Calculated properties

[r2SCAN with independent particles and HSE06's gap, at 589 nm] cristobalite-type boron phosphate [I-4], on the r2SCAN structure: refractive index = 1.58, birefringence = 0.0127 [experiment: refractive index = 1.597 (high-cristobalite type, at 589 nm, mean index), size of the birefringence = 0.0056 (at 589 nm)]
[revPBE] B2 CoAl [Pm-3m]: formation energy = -0.57 eV/atom [experiment: formation enthalpy = -26.4 kcal/mol (CsCl type)]
[PBEsol] zinc-blende cadmium telluride: formation energy = -0.38 eV/atom [experiment: formation enthalpy = -24.3 kcal/mol, or -0.5269 eV/atom (298 K)]
[PBE+D3] wurtzite zinc sulfide [P63mc]: volume = 19.4 Å³/atom [experiment: volume = 19.81 Å³/atom (diffraction)]